Task: estimate the r²SCAN result for paramontroseite VO₂ (space group #62).
Answer: cell volume per atom 10.5 Å³/atom
In experiments on it, the volume is 11.21 Å³/atom (diffraction).

Q: What does r2SCANh give for CdS2O6 (space group R-3)?
A: The formation energy from the elements is -1.36 eV per atom.

Task: estimate the r2SCAN+rVV10 result for xenotime-type EuAsO₄.
Answer: ρ_calc 5.91 g cm⁻³, energy relative to the most stable decomposition products 26 meV/atom and E_coh 5.16 eV per atom

Task: estimate the r2SCAN+U+V result for orthorhombic LiNiFeCl₆ (space group #34) (element: Fe).
Answer: average U value from linear response theory with r²SCAN 3.86 eV and average metal–ligand intersite Hubbard V from linear response (r2SCAN) -0.29 eV

Q: What does PBE give for monoclinic Tm(OH)₂Cl (space group #11)?
A: The cell volume per atom is 11.9 Å³/atom.
In the lab, Tm(OH)2Cl (P21/m) shows a volume of 11.73 Å³/atom (140 K, diffraction).

Q: What does r²SCAN give for cubic Sc₂FeAl (space group #225)?
A: The largest local moment is 2.75 μB, the saturation magnetization is 0.00 T, the magnitude of the spin polarisation of the Fermi-level density of states is 0.0 % and the energy gain of the FM state over the most stable alternative spin configuration is -69.3 meV per magnetic atom.

Task: estimate the r²SCAN result for orthorhombic VRhAs (space group #62).
Answer: cell volume per atom 14.7 Å³/atom

Task: estimate the r²SCAN result for orthorhombic Ba₄CdZnP₄ (space group #23).
Answer: clamped-ion permittivity ε_∞ computed with the r2SCAN functional 8.39

Task: estimate the r²SCAN result for VWN2 (space group P63/mmc).
Answer: shear modulus 220 GPa and modulus of elasticity 528 GPa

Q: What does PBE give for cubic Cs₂Tl (space group #225)?
A: The largest local moment is 0.82 μB, the saturation magnetization is 0.00 T, the magnitude of the spin polarisation of the Fermi-level density of states is 0.0 % and the energy gain of the FM state over the most stable alternative spin configuration is -106 meV per magnetic atom.

Task: estimate the r²SCAN result for cubic MgPdAl₂ (space group #225).
Answer: ρ_calc 4.91 g cm⁻³, energy relative to the most stable decomposition products 228 meV/atom, E_coh 3.56 eV per atom and DOS at the Fermi level 0.43 per eV per atom

Task: estimate the the learned potential PET-OMATPES, at its own relaxed structure and not DFT's result for tetragonal Fe₂AsO₅ (space group #141).
Answer: MLIP equilibrium volume V_0 12.13 Å³/atom, ΔE_f (MLIP-only relaxation) -1.433 eV per atom and E_hull (ML potential only, no DFT relaxation) 8 meV/atom